Calculated properties

Pd3Te2 [R32, no. 155]
functional: r2SCAN, harmonic
lowest zone-center optical phonon frequency from r2SCAN (imaginary modes shown as negative): 107 cm⁻¹
frequency of the top phonon branch at Γ at the r2SCAN level, ignoring LO-TO splitting: 194 cm⁻¹
lowest r2SCAN vibrational frequency among modes that double the unit cell (negative for an imaginary mode): 51 cm⁻¹
largest imaginary phonon frequency (r2SCAN, given as negative, 0 if none): 0 cm⁻¹
phonon cutoff frequency from r2SCAN: 198 cm⁻¹
average phonon frequency ⟨ω⟩ calculated with r2SCAN: 128 cm⁻¹

GdFeO3-type BaZrS3, element: Ba
functional: r2SCAN, harmonic
lowest zone-center optical phonon frequency from r2SCAN (imaginary modes shown as negative): 50 cm⁻¹
frequency of the top phonon branch at Γ at the r2SCAN level, ignoring LO-TO splitting: 369 cm⁻¹
lowest r2SCAN vibrational frequency among modes that double the unit cell (negative for an imaginary mode): 29 cm⁻¹
largest imaginary phonon frequency (r2SCAN, given as negative, 0 if none): 0 cm⁻¹
phonon cutoff frequency from r2SCAN: 377 cm⁻¹
average phonon frequency ⟨ω⟩ calculated with r2SCAN: 184 cm⁻¹

Cu3ZnTe4 [I-42m, no. 121]
functional: r2SCAN+rVV10, harmonic
lowest zone-center optical phonon frequency from r2SCAN (imaginary modes shown as negative): 59 cm⁻¹
frequency of the top phonon branch at Γ at the r2SCAN level, ignoring LO-TO splitting: 196 cm⁻¹
lowest r2SCAN vibrational frequency among modes that double the unit cell (negative for an imaginary mode): 34 cm⁻¹
largest imaginary phonon frequency (r2SCAN, given as negative, 0 if none): 0 cm⁻¹
phonon cutoff frequency from r2SCAN: 199 cm⁻¹
average phonon frequency ⟨ω⟩ calculated with r2SCAN: 128 cm⁻¹

Pd2SnS12 [P1, no. 1]
functional: r2SCAN+rVV10, harmonic
lowest zone-center optical phonon frequency from r2SCAN (imaginary modes shown as negative): 27 cm⁻¹
frequency of the top phonon branch at Γ at the r2SCAN level, ignoring LO-TO splitting: 479 cm⁻¹
lowest r2SCAN vibrational frequency among modes that double the unit cell (negative for an imaginary mode): 11 cm⁻¹
largest imaginary phonon frequency (r2SCAN, given as negative, 0 if none): 0 cm⁻¹
phonon cutoff frequency from r2SCAN: 484 cm⁻¹
average phonon frequency ⟨ω⟩ calculated with r2SCAN: 237 cm⁻¹

S [I222, no. 23]
functional: r2SCAN+rVV10, harmonic
lowest zone-center optical phonon frequency from r2SCAN (imaginary modes shown as negative): 50 cm⁻¹
frequency of the top phonon branch at Γ at the r2SCAN level, ignoring LO-TO splitting: 478 cm⁻¹
lowest r2SCAN vibrational frequency among modes that double the unit cell (negative for an imaginary mode): -31 cm⁻¹
largest imaginary phonon frequency (r2SCAN, given as negative, 0 if none): -31 cm⁻¹
phonon cutoff frequency from r2SCAN: 486 cm⁻¹
experimental value: S (orthorhombic S8, Fddd): highest zone-centre phonon = 470 cm⁻¹ (powder, Raman)

MgS [I4/mcm, no. 140]
functional: r2SCAN, harmonic
lowest zone-center optical phonon frequency from r2SCAN (imaginary modes shown as negative): 77 cm⁻¹
frequency of the top phonon branch at Γ at the r2SCAN level, ignoring LO-TO splitting: 386 cm⁻¹
lowest r2SCAN vibrational frequency among modes that double the unit cell (negative for an imaginary mode): 23 cm⁻¹
largest imaginary phonon frequency (r2SCAN, given as negative, 0 if none): 0 cm⁻¹
phonon cutoff frequency from r2SCAN: 434 cm⁻¹
average phonon frequency ⟨ω⟩ calculated with r2SCAN: 232 cm⁻¹
experimental value: MgS (Fm-3m): highest zone-centre phonon = 240 cm⁻¹ (infrared spectroscopy)

YTiNbMo2O12 [Cm]
functional: r2SCAN+rVV10, harmonic
lowest zone-center optical phonon frequency from r2SCAN (imaginary modes shown as negative): 59 cm⁻¹
frequency of the top phonon branch at Γ at the r2SCAN level, ignoring LO-TO splitting: 1053 cm⁻¹
lowest r2SCAN vibrational frequency among modes that double the unit cell (negative for an imaginary mode): 24 cm⁻¹
largest imaginary phonon frequency (r2SCAN, given as negative, 0 if none): 0 cm⁻¹
phonon cutoff frequency from r2SCAN: 1062 cm⁻¹
average phonon frequency ⟨ω⟩ calculated with r2SCAN: 393 cm⁻¹

AgGaS2 [Fd-3m, no. 227]
functional: r2SCAN, harmonic
lowest zone-center optical phonon frequency from r2SCAN (imaginary modes shown as negative): -38 cm⁻¹
frequency of the top phonon branch at Γ at the r2SCAN level, ignoring LO-TO splitting: 309 cm⁻¹
lowest r2SCAN vibrational frequency among modes that double the unit cell (negative for an imaginary mode): 39 cm⁻¹
largest imaginary phonon frequency (r2SCAN, given as negative, 0 if none): -38 cm⁻¹
phonon cutoff frequency from r2SCAN: 309 cm⁻¹
experimental value: AgGaS2 (I-42d): highest zone-centre phonon = 368.3 cm⁻¹ (E(TO) mode)

B28C3 [P1, no. 1]
functional: r2SCAN, harmonic
lowest zone-center optical phonon frequency from r2SCAN (imaginary modes shown as negative): 267 cm⁻¹
frequency of the top phonon branch at Γ at the r2SCAN level, ignoring LO-TO splitting: 1596 cm⁻¹
lowest r2SCAN vibrational frequency among modes that double the unit cell (negative for an imaginary mode): 186 cm⁻¹
largest imaginary phonon frequency (r2SCAN, given as negative, 0 if none): 0 cm⁻¹
phonon cutoff frequency from r2SCAN: 1609 cm⁻¹
average phonon frequency ⟨ω⟩ calculated with r2SCAN: 718 cm⁻¹

Nb2N3 [Pnma, no. 62]
functional: r2SCAN, harmonic
lowest zone-center optical phonon frequency from r2SCAN (imaginary modes shown as negative): 114 cm⁻¹
frequency of the top phonon branch at Γ at the r2SCAN level, ignoring LO-TO splitting: 770 cm⁻¹
lowest r2SCAN vibrational frequency among modes that double the unit cell (negative for an imaginary mode): -80 cm⁻¹
largest imaginary phonon frequency (r2SCAN, given as negative, 0 if none): -80 cm⁻¹
phonon cutoff frequency from r2SCAN: 770 cm⁻¹

MgB2O4 [C2/c, no. 15]
functional: r2SCAN, harmonic
lowest zone-center optical phonon frequency from r2SCAN (imaginary modes shown as negative): 231 cm⁻¹
frequency of the top phonon branch at Γ at the r2SCAN level, ignoring LO-TO splitting: 1144 cm⁻¹
lowest r2SCAN vibrational frequency among modes that double the unit cell (negative for an imaginary mode): 95 cm⁻¹
largest imaginary phonon frequency (r2SCAN, given as negative, 0 if none): 0 cm⁻¹
phonon cutoff frequency from r2SCAN: 1284 cm⁻¹
average phonon frequency ⟨ω⟩ calculated with r2SCAN: 625 cm⁻¹

A-type La2O3
functional: r2SCAN, harmonic
lowest zone-center optical phonon frequency from r2SCAN (imaginary modes shown as negative): 102 cm⁻¹
frequency of the top phonon branch at Γ at the r2SCAN level, ignoring LO-TO splitting: 441 cm⁻¹
lowest r2SCAN vibrational frequency among modes that double the unit cell (negative for an imaginary mode): 62 cm⁻¹
largest imaginary phonon frequency (r2SCAN, given as negative, 0 if none): 0 cm⁻¹
phonon cutoff frequency from r2SCAN: 558 cm⁻¹
average phonon frequency ⟨ω⟩ calculated with r2SCAN: 253 cm⁻¹
experimental value: highest zone-centre phonon = 408 cm⁻¹ (single crystal, Raman spectroscopy)

ZnGa2GeP4 [I-4, no. 82]
functional: r2SCAN, harmonic
lowest zone-center optical phonon frequency from r2SCAN (imaginary modes shown as negative): 106 cm⁻¹
frequency of the top phonon branch at Γ at the r2SCAN level, ignoring LO-TO splitting: 393 cm⁻¹
lowest r2SCAN vibrational frequency among modes that double the unit cell (negative for an imaginary mode): 80 cm⁻¹
largest imaginary phonon frequency (r2SCAN, given as negative, 0 if none): 0 cm⁻¹
phonon cutoff frequency from r2SCAN: 402 cm⁻¹
average phonon frequency ⟨ω⟩ calculated with r2SCAN: 248 cm⁻¹

zinc-blende AlP [F-43m]
functional: r2SCAN, harmonic
lowest zone-center optical phonon frequency from r2SCAN (imaginary modes shown as negative): 439 cm⁻¹
frequency of the top phonon branch at Γ at the r2SCAN level, ignoring LO-TO splitting: 439 cm⁻¹
lowest r2SCAN vibrational frequency among modes that double the unit cell (negative for an imaginary mode): 114 cm⁻¹
largest imaginary phonon frequency (r2SCAN, given as negative, 0 if none): 0 cm⁻¹
phonon cutoff frequency from r2SCAN: 500 cm⁻¹
average phonon frequency ⟨ω⟩ calculated with r2SCAN: 308 cm⁻¹
experimental value: zone-centre TO phonon = 439 cm⁻¹ (sphalerite, 298 K)

SnS2 [P63/mmc, no. 194]
functional: r2SCAN+rVV10, harmonic
lowest zone-center optical phonon frequency from r2SCAN (imaginary modes shown as negative): -116 cm⁻¹
frequency of the top phonon branch at Γ at the r2SCAN level, ignoring LO-TO splitting: 371 cm⁻¹
lowest r2SCAN vibrational frequency among modes that double the unit cell (negative for an imaginary mode): -103 cm⁻¹
largest imaginary phonon frequency (r2SCAN, given as negative, 0 if none): -116 cm⁻¹
phonon cutoff frequency from r2SCAN: 371 cm⁻¹
experimental value: SnS2 (P-3m1): highest zone-centre phonon = 339 cm⁻¹ (single crystal, room-temperature far-infrared reflectivity)

Hf3GeC2 [P63/mmc, no. 194]
functional: r2SCAN, harmonic
lowest zone-center optical phonon frequency from r2SCAN (imaginary modes shown as negative): 47 cm⁻¹
frequency of the top phonon branch at Γ at the r2SCAN level, ignoring LO-TO splitting: 623 cm⁻¹
lowest r2SCAN vibrational frequency among modes that double the unit cell (negative for an imaginary mode): 29 cm⁻¹
largest imaginary phonon frequency (r2SCAN, given as negative, 0 if none): 0 cm⁻¹
phonon cutoff frequency from r2SCAN: 649 cm⁻¹
average phonon frequency ⟨ω⟩ calculated with r2SCAN: 293 cm⁻¹

B4CN4 [R-3c]
functional: r2SCAN+rVV10, harmonic
lowest zone-center optical phonon frequency from r2SCAN (imaginary modes shown as negative): 42 cm⁻¹
frequency of the top phonon branch at Γ at the r2SCAN level, ignoring LO-TO splitting: 1605 cm⁻¹
lowest r2SCAN vibrational frequency among modes that double the unit cell (negative for an imaginary mode): 29 cm⁻¹
largest imaginary phonon frequency (r2SCAN, given as negative, 0 if none): 0 cm⁻¹
phonon cutoff frequency from r2SCAN: 1636 cm⁻¹
average phonon frequency ⟨ω⟩ calculated with r2SCAN: 848 cm⁻¹

beta-Ge3N4
functional: r2SCAN, harmonic
lowest zone-center optical phonon frequency from r2SCAN (imaginary modes shown as negative): 113 cm⁻¹
frequency of the top phonon branch at Γ at the r2SCAN level, ignoring LO-TO splitting: 916 cm⁻¹
lowest r2SCAN vibrational frequency among modes that double the unit cell (negative for an imaginary mode): 56 cm⁻¹
largest imaginary phonon frequency (r2SCAN, given as negative, 0 if none): 0 cm⁻¹
phonon cutoff frequency from r2SCAN: 930 cm⁻¹
average phonon frequency ⟨ω⟩ calculated with r2SCAN: 476 cm⁻¹
experimental value: Ge3N4 (Fd-3m): highest zone-centre phonon = 854 cm⁻¹ (polycrystal, Raman)

MgZn3O4 [I4/mmm]
functional: r2SCAN, harmonic
lowest zone-center optical phonon frequency from r2SCAN (imaginary modes shown as negative): 153 cm⁻¹
frequency of the top phonon branch at Γ at the r2SCAN level, ignoring LO-TO splitting: 492 cm⁻¹
lowest r2SCAN vibrational frequency among modes that double the unit cell (negative for an imaginary mode): 115 cm⁻¹
largest imaginary phonon frequency (r2SCAN, given as negative, 0 if none): 0 cm⁻¹
phonon cutoff frequency from r2SCAN: 597 cm⁻¹
average phonon frequency ⟨ω⟩ calculated with r2SCAN: 301 cm⁻¹

Zr3NbRu4B8 [Pm, no. 6]
functional: r2SCAN, harmonic
lowest zone-center optical phonon frequency from r2SCAN (imaginary modes shown as negative): 112 cm⁻¹
frequency of the top phonon branch at Γ at the r2SCAN level, ignoring LO-TO splitting: 861 cm⁻¹
lowest r2SCAN vibrational frequency among modes that double the unit cell (negative for an imaginary mode): 81 cm⁻¹
largest imaginary phonon frequency (r2SCAN, given as negative, 0 if none): 0 cm⁻¹
phonon cutoff frequency from r2SCAN: 863 cm⁻¹
average phonon frequency ⟨ω⟩ calculated with r2SCAN: 384 cm⁻¹

CoSi [P21/c, no. 14]
functional: r2SCAN, harmonic
lowest zone-center optical phonon frequency from r2SCAN (imaginary modes shown as negative): 183 cm⁻¹
frequency of the top phonon branch at Γ at the r2SCAN level, ignoring LO-TO splitting: 465 cm⁻¹
lowest r2SCAN vibrational frequency among modes that double the unit cell (negative for an imaginary mode): 136 cm⁻¹
largest imaginary phonon frequency (r2SCAN, given as negative, 0 if none): 0 cm⁻¹
phonon cutoff frequency from r2SCAN: 482 cm⁻¹
average phonon frequency ⟨ω⟩ calculated with r2SCAN: 294 cm⁻¹
experimental value: CoSi (P213): highest zone-centre phonon = 420 cm⁻¹ (single crystal, infrared reflectivity)

TaMo2GaB4 [Pmmm, no. 47]
functional: r2SCAN, harmonic
lowest zone-center optical phonon frequency from r2SCAN (imaginary modes shown as negative): 129 cm⁻¹
frequency of the top phonon branch at Γ at the r2SCAN level, ignoring LO-TO splitting: 787 cm⁻¹
lowest r2SCAN vibrational frequency among modes that double the unit cell (negative for an imaginary mode): 43 cm⁻¹
largest imaginary phonon frequency (r2SCAN, given as negative, 0 if none): 0 cm⁻¹
phonon cutoff frequency from r2SCAN: 800 cm⁻¹
average phonon frequency ⟨ω⟩ calculated with r2SCAN: 399 cm⁻¹

Ca4AgO5 [C2/m, no. 12]
functional: harmonic phonons (r2SCAN, with PBEsol+U's Born charges)
lowest zone-center optical phonon frequency from r2SCAN (imaginary modes shown as negative): 81 cm⁻¹
frequency of the top phonon branch at Γ at the r2SCAN level, ignoring LO-TO splitting: 539 cm⁻¹
lowest r2SCAN vibrational frequency among modes that double the unit cell (negative for an imaginary mode): 37 cm⁻¹
largest imaginary phonon frequency (r2SCAN, given as negative, 0 if none): 0 cm⁻¹
phonon cutoff frequency from r2SCAN: 558 cm⁻¹
average phonon frequency ⟨ω⟩ calculated with r2SCAN: 284 cm⁻¹

BiAlO3 [P212121]
functional: r2SCAN, harmonic
lowest zone-center optical phonon frequency from r2SCAN (imaginary modes shown as negative): 34 cm⁻¹
frequency of the top phonon branch at Γ at the r2SCAN level, ignoring LO-TO splitting: 831 cm⁻¹
lowest r2SCAN vibrational frequency among modes that double the unit cell (negative for an imaginary mode): -13 cm⁻¹
largest imaginary phonon frequency (r2SCAN, given as negative, 0 if none): -13 cm⁻¹
phonon cutoff frequency from r2SCAN: 867 cm⁻¹

TiW4Si3 [I4/mcm, no. 140]
functional: r2SCAN, harmonic
lowest zone-center optical phonon frequency from r2SCAN (imaginary modes shown as negative): 96 cm⁻¹
frequency of the top phonon branch at Γ at the r2SCAN level, ignoring LO-TO splitting: 482 cm⁻¹
lowest r2SCAN vibrational frequency among modes that double the unit cell (negative for an imaginary mode): 74 cm⁻¹
largest imaginary phonon frequency (r2SCAN, given as negative, 0 if none): 0 cm⁻¹
phonon cutoff frequency from r2SCAN: 484 cm⁻¹
average phonon frequency ⟨ω⟩ calculated with r2SCAN: 237 cm⁻¹

CaPtH6 [F-43m]
functional: r2SCAN, harmonic
lowest zone-center optical phonon frequency from r2SCAN (imaginary modes shown as negative): 166 cm⁻¹
frequency of the top phonon branch at Γ at the r2SCAN level, ignoring LO-TO splitting: 2168 cm⁻¹
lowest r2SCAN vibrational frequency among modes that double the unit cell (negative for an imaginary mode): 43 cm⁻¹
largest imaginary phonon frequency (r2SCAN, given as negative, 0 if none): 0 cm⁻¹
phonon cutoff frequency from r2SCAN: 2169 cm⁻¹
average phonon frequency ⟨ω⟩ calculated with r2SCAN: 910 cm⁻¹

LiBiS2 [P-3m1]
functional: r2SCAN+rVV10, harmonic
lowest zone-center optical phonon frequency from r2SCAN (imaginary modes shown as negative): 65 cm⁻¹
frequency of the top phonon branch at Γ at the r2SCAN level, ignoring LO-TO splitting: 315 cm⁻¹
lowest r2SCAN vibrational frequency among modes that double the unit cell (negative for an imaginary mode): 19 cm⁻¹
largest imaginary phonon frequency (r2SCAN, given as negative, 0 if none): 0 cm⁻¹
phonon cutoff frequency from r2SCAN: 377 cm⁻¹
average phonon frequency ⟨ω⟩ calculated with r2SCAN: 160 cm⁻¹

Fe8Rh3Pd [Immm]
functional: r2SCAN, harmonic
lowest zone-center optical phonon frequency from r2SCAN (imaginary modes shown as negative): 101 cm⁻¹
frequency of the top phonon branch at Γ at the r2SCAN level, ignoring LO-TO splitting: 274 cm⁻¹
lowest r2SCAN vibrational frequency among modes that double the unit cell (negative for an imaginary mode): 63 cm⁻¹
largest imaginary phonon frequency (r2SCAN, given as negative, 0 if none): 0 cm⁻¹
phonon cutoff frequency from r2SCAN: 286 cm⁻¹
average phonon frequency ⟨ω⟩ calculated with r2SCAN: 196 cm⁻¹

Pt2CuGa [I4/mmm, no. 139]
functional: r2SCAN, harmonic
lowest zone-center optical phonon frequency from r2SCAN (imaginary modes shown as negative): 87 cm⁻¹
frequency of the top phonon branch at Γ at the r2SCAN level, ignoring LO-TO splitting: 210 cm⁻¹
lowest r2SCAN vibrational frequency among modes that double the unit cell (negative for an imaginary mode): -4 cm⁻¹
phonon cutoff frequency from r2SCAN: 223 cm⁻¹

SrBC2 [P21/c, no. 14]
functional: r2SCAN+rVV10, harmonic
lowest zone-center optical phonon frequency from r2SCAN (imaginary modes shown as negative): 90 cm⁻¹
frequency of the top phonon branch at Γ at the r2SCAN level, ignoring LO-TO splitting: 1884 cm⁻¹
lowest r2SCAN vibrational frequency among modes that double the unit cell (negative for an imaginary mode): 27 cm⁻¹
largest imaginary phonon frequency (r2SCAN, given as negative, 0 if none): 0 cm⁻¹
phonon cutoff frequency from r2SCAN: 1884 cm⁻¹
average phonon frequency ⟨ω⟩ calculated with r2SCAN: 520 cm⁻¹

Ti9Mo3Al4 [Pm-3m, no. 221]
functional: r2SCAN, harmonic
lowest zone-center optical phonon frequency from r2SCAN (imaginary modes shown as negative): 120 cm⁻¹
frequency of the top phonon branch at Γ at the r2SCAN level, ignoring LO-TO splitting: 364 cm⁻¹
lowest r2SCAN vibrational frequency among modes that double the unit cell (negative for an imaginary mode): 86 cm⁻¹
largest imaginary phonon frequency (r2SCAN, given as negative, 0 if none): 0 cm⁻¹
phonon cutoff frequency from r2SCAN: 371 cm⁻¹
average phonon frequency ⟨ω⟩ calculated with r2SCAN: 223 cm⁻¹

CuS2 [C2/m, no. 12]
functional: r2SCAN+rVV10, harmonic
lowest zone-center optical phonon frequency from r2SCAN (imaginary modes shown as negative): 72 cm⁻¹
frequency of the top phonon branch at Γ at the r2SCAN level, ignoring LO-TO splitting: 533 cm⁻¹
lowest r2SCAN vibrational frequency among modes that double the unit cell (negative for an imaginary mode): 46 cm⁻¹
largest imaginary phonon frequency (r2SCAN, given as negative, 0 if none): 0 cm⁻¹
phonon cutoff frequency from r2SCAN: 533 cm⁻¹
average phonon frequency ⟨ω⟩ calculated with r2SCAN: 208 cm⁻¹
experimental value: CuS2 (Pa-3): highest zone-centre phonon = 512 cm⁻¹ (powder, Raman scattering in a diamond anvil cell)